First-principles data

LiLaZn₄Ge₄ in P4mm was studied in DFT (PBE) (remark: doubtful: it includes the strain energy of another functional's geometry), where its formation enthalpy equals -0.26 eV atom⁻¹.
Within DFT (PBEsol), ThCr2Si2-type BaCu₂S₂ is found to have a volume of 18.3 Å3/atom. As measured, BaCu2S2 (Pnma) has a volume of 19.67 Å³/atom (diffraction).
Within PET-OMat-S (machine-learned potential), Co₃Ag₃Sn₂ in R-3m is found to have a formation enthalpy of 0.19 eV atom⁻¹.
Within PET-OMAD-S (machine-learned potential), high tridymite (SiO₂) (uniaxial [11-20] strain of +1.2%) is found to have a volume of 17.2 Å3/atom. When unstrained SiO2 (P63/mmc) is measured, the volume is 15.23 Å³/atom (diffraction).
Within r2SCAN meta-GGA, Cd₄MnSe₅ in R3m (at 4 GPa) is found to have a theoretical band gap of 0.63 eV.
Within RPBE+D3, InGaSe2 in P63mc is found to have a theoretical direct gap E_g,dir of 0.385 eV.
Within DFT-LDA, Ni₂In₃ in P-3m1 (at 3 GPa) is found to have a volume of 16.5 Å3/atom. Experiment gives Ni2In3 (P-3m1) at ambient pressure a volume of 17.65 Å³/atom (diffraction).
Within HSE06@PBE, LiBPbO₄ in I-4 is found to have a theoretical band gap of 2.67 eV.
BaPbTi2O6 in P4/mmm was studied in DFT (PBE), where its volume equals 12.8 Å3/atom.
Within HSE06@PBE, MgZn2O3 in P-3m1 (+3% biaxial strain in the (0001) plane) is found to have a theoretical direct gap E_g,dir of 3.543 eV. When MgZn2O3 (alloy, P63mc) is measured, the band gap is 3.99 eV (film, optical transmission).
ordered CdSe₀.₇₅Te₀.₂₅ in P3m1 was studied in Stillinger-Weber (force field), where its Voigt–Reuss–Hill shear modulus equals 26.88 GPa, its Hill Young's modulus E_H equals 68.29 GPa, its c11 equals 85.26 GPa, its c12 equals 32.15 GPa, its c13 equals 29.40 GPa and its c33 equals 93.30 GPa.
Within DFT (PBE), CuAu-ordered GaP₀.₅As₀.₅ in P-4m2 (remark: without LO-TO splitting) is found to have a highest-frequency Γ mode without LO–TO splitting of 338 cm-1.
Within PBE+D4, ordered AlP₀.₅As₀.₅ in R3m (uniaxial [11-20] strain of -1.5%) is found to have a theoretical band gap of 1.25 eV.
Ti₂Nb₃CrN₆ in Cm was studied in WC, where its net magnetization equals 0.17 μB/atom.
Ga₅AlP₆ in Cm (under +1.5% shear between [001] and [010]) was studied in DFT (PBEsol), where its strain energy equals 0.845 meV per atom and its τ equals 0.836 GPa.
Within MACE-MPA-0 (machine-learned potential), AlNbO4 in Pmma is found to have a Voigt–Reuss–Hill shear modulus of 25.73 GPa, a Hill Young's modulus E_H of 65.22 GPa, a ν_H of 0.267, a polycrystalline longitudinal sound velocity of 4.650 km s⁻¹, a shear sound speed (polycrystalline) of 2.620 km s⁻¹ and a Debye temperature from elastic constants of 363.8 K.